Computed values

At the WC level, ordered NiSi$_{0.25}$Ge$_{0.75}$ (Pm) (remark: doubtful: it includes the strain energy of another functional's geometry) shows a ΔH$_{f}$ of -0.4 eV/atom.
According to DFT-PBEsol, NaAg$_{4}$Sb$_{2}$ (R-3m) (+1.5% uniaxial strain along [1-100]) has an average strain perpendicular to the loading direction of -0.664 %.
According to DFT-PBE, Mg$_{3}$CdZn$_{2}$O$_{6}$ (P3m1) (-1% uniaxial strain along [11-20]) has a direction-averaged hole mass m$_{h}$ (harmonic mean) of 0.828 m_0, a strain-induced change in total energy of 0.465 meV per atom and a σ (uniaxial, tension positive) of -1.093 GPa.
At the rev-vdW-DF2 level, ordered Hg$_{0.5}$Zn$_{0.5}$S (P-3m1) shows a mean atomic volume of 23 Å^3/atom.
At the RPBE level, ordered W$_{0.5}$Mo$_{0.5}$ (Cmmm) shows a mean atomic volume of 16 Å^3/atom.
At the DFT-PBE level, CdAl$_{2}$CGe (P3m1) (on the lattice of MgAl2CGe) shows an average nearest-neighbor distance ⟨d$_{NN}$⟩ of 2.265 angstrom and a ⟨d⟩ from the Cd site to its 9 NNs of 2.800 angstrom.
According to GW (G0W0@PBE), zinc-blende Si$_{0.5}$Ge$_{0.5}$ (+5.4% shear strain between [110] and [001]) has a calculated min. direct gap of 1.955 eV.
According to r²SCAN+D3(BJ), TlGaSeTe (P6$_{3}$mc) has a density of 6.566 g/cm^3, an average nearest-neighbor distance ⟨d$_{NN}$⟩ of 2.641 angstrom, a unit-cell edge length a of 4.059 angstrom, a unit-cell parameter c of 17.04 angstrom and a ⟨d⟩ from the Tl site to its 4 NNs of 2.786 angstrom.
According to DFT-r2SCAN, Ga$_{3}$As$_{2}$Sb (P3m1) has a G$_{Hill}$ of 40.55 GPa, an E$_{VRH}$ of 100.3 GPa, a single-crystal elastic constant C11 of 122.7 GPa, a single-crystal elastic constant C12 of 37.07 GPa, a single-crystal elastic constant C13 of 29.84 GPa and a single-crystal elastic constant C33 of 134.7 GPa.
At the DFT-PBEsol level, Fe$_{2}$Co$_{3}$Pd$_{3}$ (P-4m2) shows a density of electronic states g(E) within roughly 0.2 eV on either side of the Fermi level of 0.734 states/eV per atom, a spin polarization ratio near the Fermi energy of -61.80 % and a maximum spin magnetic moment on a single atom of 2.969 Bohr magnetons.
According to DFT-HSE06, HGaO$_{2}$ (Pnma) (on the lattice of HScO2) has a calculated min. direct gap of 3.460 eV. In the lab, HGaO2 (α, Pnma) shows an optical gap of 5.27 eV (direct allowed transition, sol-gel dip-coated film on quartz, UV-VIS absorption).
According to DFT-PBEsol, Heusler TiRu$_{2}$Al has a mean atomic volume of 14 Å^3/atom.
At the SevenNet-l3i5 (machine-learned potential) level, RuVCN (P3m1) (remark: without LO-TO splitting) shows a maximum zone-center phonon frequency (no LO-TO splitting) of 726 1/cm.
At the GFN1-xTB (tight binding) level, a sheet of W3MoS8 (+2% uniaxial strain in its plane, at right angles to a shortest lattice vector, other dimensions held) shows a strain-induced change in total energy of 3.877 meV per atom and a σ$_{2D}$ (uniaxial, tensile positive) of 2.018 N/m.
According to DFT-PBEsol, CuCo$_{2}$O$_{2}$S$_{2}$ (Imma) has a distance from copper to the furthest atom in its first coordination sphere of 2.235 angstrom.
At the PBE+D3(BJ) level, SnSbBr (P3m1) shows a ΔH$_{f}$ of -0.2 eV/atom.
At the DFT-PBEsol level, a sheet of GaSe shows an ionization energy of 5.5 eV.
At the PBE+D3(BJ) level, TiMoS$_{2}$Se$_{2}$ (P3m1) shows a ΔH$_{f}$ of -1.0 eV/atom.
At the PBE+D3(BJ) level, VW2NbS8 (Pmm2) (+1.5% biaxial strain in the (010) plane, other dimensions held) (remark: doubtful) shows a density of electronic states g(E) within roughly 0.4 eV on either side of the Fermi level of 0.436 states/eV per atom, a spin polarization ratio near the Fermi energy of -4.03 % and a maximum spin magnetic moment on a single atom of 0.224 Bohr magnetons.
At the DFT (LDA) level, Pd$_{3}$Ir$_{2}$NiSi$_{3}$ (Pm) shows a calculated band gap of 0.0 eV.
According to HSE06@PBE, Li2TaNbO6 (R-3) (-2% uniaxial strain along [1-100]) has a calculated min. direct gap of 4.947 eV.
According to PET-OMAD-S+D3(BJ) (machine-learned potential), wurtzite GaN (P63mc) (remark: without LO-TO splitting) has a maximum zone-center phonon frequency (no LO-TO splitting) of 690 1/cm. Experiment gives it a highest zone-centre phonon of 692 cm⁻¹ (300 K, inelastic x-ray scattering).
At the DFT-PBEsol level, Hf$_{2}$CoNiSi$_{2}$ (R3m) shows a mean atomic volume of 16 Å^3/atom.
According to DFT-PBEsol, Zn$_{4}$ZrP$_{2}$As$_{2}$ (P4/mmm) (+2% biaxial strain in the (001) plane, other dimensions held) has an average nearest-neighbor distance ⟨d$_{NN}$⟩ of 2.480 angstrom, a shortest Zn nearest-neighbour distance of 2.367 angstrom and a distance from zinc to the furthest atom in its first coordination sphere of 2.811 angstrom.